Simulation summary

At the DFT-PBE level, V3Ni (space group Pm-3n) (on the lattice of V3Pt) shows a calculated band gap of 0.0 eV. When unstrained V3Ni (A15, Pm-3n) is measured, the band gap is 0 eV (a metal, no gap).
At the DFT-PBE level, Pt4PbBi2Sb (space group Pmm2) (-1.5% biaxial strain in the (001) plane) shows a density of states within about 0.2 eV of the Fermi level of 0.432 states/eV per atom and a mean in-plane stress, positive in tension of -2.259 GPa.
At the DFT-PBEsol level, Fe$_{4}$Co$_{3}$Pt (space group Cmmm) (-1% uniaxial strain along [010]) shows a calculated band gap of 0.0 eV.
At the DFT-PBEsol level, ordered KCl$_{0.75}$Br$_{0.25}$ (space group R$\bar{3}$m) (+2% biaxial strain in the (0001) plane) shows a volume of 32 Å³ per atom.
According to PBE+U, NaLi$_{3}$V$_{4}$O$_{12}$ (space group C2) has a magnetic moment of 0.0 μB per atom.
According to DFT-r2SCAN, Sn$_{6}$SiC$_{5}$ (space group Cm) (at 2 GPa) has a volume of 17 Å³ per atom.
According to PET-OMat-S (machine-learned potential), PbCdSe$_{2}$ (space group P$\bar{6}$m2) (remark: doubtful: it includes the strain energy of another functional's geometry) has a formation energy of -0.4 eV per atom.
At the LAK level, LaAgO3 (space group R-3c) (started as R3c) (remark: doubtful: it includes the strain energy of another functional's geometry) shows a formation energy of -2.0 eV per atom.
At the DFT-PBE level, Sr$_{2}$SbNbO$_{6}$ (space group Pmm2) shows a density of states within about 0.2 eV of the Fermi level of 0.296 states/eV per atom.
At the optB88-vdW level, GaN shows a volume of 12 Å³ per atom. Measurements on GaN (P63mc) find a volume of 11.52 Å³/atom (diffraction).
At the WC level, HfZrS4 (space group P2/m) (-2% biaxial strain in the (100) plane) shows a calculated smallest direct gap of 0.766 eV.
According to PBEsol+D3(BJ), AlBN$_{2}$ (space group P3m1) (at 8 GPa) has a calculated band gap of 3.9 eV.
At the DFT (LDA) level, a sheet of TaInPBr (on the lattice of TaInPI) (remark: doubtful) shows an ionization energy of 3.9 eV.
At the PET-OMat-S (machine-learned potential) level, cubic SrTiO3 (space group Pm-3m) (+3% uniaxial strain along [001]) shows a volume of 12 Å³ per atom. Experiment gives unstrained SrTiO3 (Pm-3m) a volume of 11.91 Å³/atom (diffraction).
According to DFT-PBEsol, Cu$_{2}$InAlSe$_{4}$ (space group I$\bar{4}$) (-1.5% uniaxial strain along [100]) has a calculated smallest direct gap of 0.245 eV.
At the SCAN level, MnFePtNi (space group Pmmm) (+1.5% biaxial strain in the (001) plane) shows a density of states within about 0.2 eV of the Fermi level of 0.536 states/eV per atom, a mean Fermi velocity of 4.590 10⁵ m/s, a spin polarisation near the Fermi level of -39.68 % and a largest spin moment on one atom of 3.841 μB.
According to DFT-PBE, Ti$_{2}$Fe$_{3}$Ga (space group P6$_{3}$/mmc) (remark: doubtful) has a density of 6.946 g/cm³, a mean distance to the nearest neighbour of 2.504 Å, a lattice constant a of 4.830 Å, a lattice constant c of 7.881 Å and a mean distance from the Ti site to its 16 nearest neighbours of 2.858 Å.
According to MACE-MPA-0 (machine-learned potential), monoclinic CuF$_{2}$ (remark: not the ground state) has a volume of 12 Å³ per atom. Experiment gives CuF2 (P21/c) a volume of 11.57 Å³/atom (diffraction).
At the DFT-PBE level, AgInO$_{2}$ (space group P4/mmm) (remark: doubtful) shows a volume of 24 Å³ per atom. In experiments on AgInO2 (R-3m), the volume is 14.63 Å³/atom (diffraction).
At the DFT-PBE level, MoTiIrAl$_{6}$ (space group P2) (at 7.5 GPa) shows a density of states within about 0.2 eV of the Fermi level of 0.554 states/eV per atom.
At the DFT-PBE level, shandite-type Ni3Pb2Se2 (space group R-3m) (-1.5% biaxial strain in the (10-10) plane) shows a density of states within about 0.2 eV of the Fermi level of 0.542 states/eV per atom, an energy relative to the unstrained cell of 2.200 meV/atom and a mean in-plane stress, positive in tension of -1.224 GPa.
According to SCAN, HfWC2 (space group R-3m) (+2.4% biaxial strain in the (11-20) plane) has a density of states within about 0.2 eV of the Fermi level of 0.268 states/eV per atom and a mean Fermi velocity of 6.245 10⁵ m/s.
At the DFT-r2SCAN level, ZrSiC$_{2}$ (space group P6$_{3}$mc) shows a volume of 13 Å³ per atom.
According to PW91, Ga$_{2}$Te$_{3}$ (space group Cc) has a calculated smallest direct gap of 0.716 eV.